First-principles data

ordered Al₀.₂Sc₀.₈N (space group I4/m, No. 87) was studied in PET-OMat-S (machine-learned potential), where its volume per atom equals 11.0 Å3/atom.
Within TPSS, SbTe₄ (space group P4/mcc, No. 124) (remark: doubtful) is found to have a mean density of states in a window of roughly ±0.2 eV centred on EF of 0.323 states/eV per atom.
Mo₂Se₃Te₅W₂ (space group P3m1, No. 156) (-0.8% isotropic strain within the (0001) plane) was studied in rev-vdW-DF2, where its volume per atom equals 23.2 Å3/atom.
Within PBEsol, GeO₈TiZr₂ (space group Cm, No. 8) (+2% isotropic strain within the (100) plane) (remark: doubtful) is found to have a mh* (harmonic average over directions) of 6.362 m₀.
Within r2SCAN, H₃NaOW (space group P1̄, No. 2) (remark: doubtful: it includes the strain energy of another functional's geometry) is found to have a formation enthalpy of -0.46 eV per atom.
Ge5C3 (space group P-43m) (-2% uniaxial strain along [001]) was studied in GFN1-xTB (tight binding) (remark: without LO-TO splitting), where its highest optical phonon frequency at Γ equals 518 1/cm.
AlGaIn₂O₆ (space group Cm, No. 8) was studied in r2SCAN, where its computed VBM–CBM gap equals 2.04 eV.
BrCu (space group P6₃mc, No. 186) (cell parameters taken from CuCl) was studied in PET-OMAD-S (machine-learned potential) (remark: without LO-TO splitting), where its highest optical phonon frequency at Γ equals 261 1/cm. When unstrained BrCu (F-43m) is measured, the highest zone-centre phonon is 138 cm⁻¹ (single crystal, 80 K, Raman).
NiZnO2 (space group P-4m2) was studied in AM05 (remark: not the ground state), where its mean density of states in a window of roughly ±0.4 eV centred on EF equals 0.803 states/eV per atom and its maximum local spin moment equals 1.062 μ_B.
ordered In₀.₅Ga₀.₅Sb (space group P3m1, No. 156) (P = 6 GPa) was studied in PBEsol, where its relative volume change equals -9.748 %.
ordered Ga₀.₆₂₅Al₀.₃₇₅N (space group Cm, No. 8) (+1.5% strain along the [001] axis, no transverse cell relaxation) was studied in PBEsol, where its me* equals 0.22 m₀.
Within PBEsol, AgCuCd (space group Imma) (-0.75% uniaxial strain along [001]) is found to have a computed VBM–CBM gap of 0.00 eV.
AsB (space group P6₃/mmc, No. 194) was studied in GFN1-xTB (tight binding), where its bulk modulus K equals 75 GPa. When AsB (cubic, F-43m) is measured, the bulk modulus is 148 GPa.
AsSbSeTe₂ (space group R3m, No. 160) was studied in r2SCAN+rVV10 (remark: doubtful: it includes the strain energy of another functional's geometry), where its formation enthalpy equals -0.11 eV per atom.
Ba2ScNbO6 (space group P4/mmm) was studied in HSEsol, where its computed lowest direct band-gap energy E_dir equals 1.942 eV.
NbRu₄TaTi₂ (space group P4/mmm, No. 123) was studied in PBEsol, where its length of lattice vector a equals 3.061 Å, its unit-cell parameter c equals 12.62 Å, its density equals 10.87 g/cm³, its average distance from each atom to its closest neighbor equals 2.650 Å, its shortest center-to-vertex distance in the Ti coordination polyhedron equals 2.609 Å and its distance from Ti to its farthest first-shell neighbor equals 2.659 Å.